First-principles data

[HSE06@PBE] BN (boron nitride) in P-6m2, sheet, 2 layers thick: calculated lowest direct band-gap energy E_dir = 5.926 eV; vs measured: BN (hexagonal layered, P63/mmc): smallest direct gap 6.36 eV (film, 300 K, photocurrent excitation spectroscopy)
[HSE06@PBE] rhombohedral dibismuth triselenide in R-3m, sheet, 3 layers thick: calculated lowest direct band-gap energy E_dir = 0.712 eV; vs measured: Bi2Se3 (tetradymite-type layered, R-3m): optical gap 0.63 eV (few layers, film, 3 layers, optical absorption)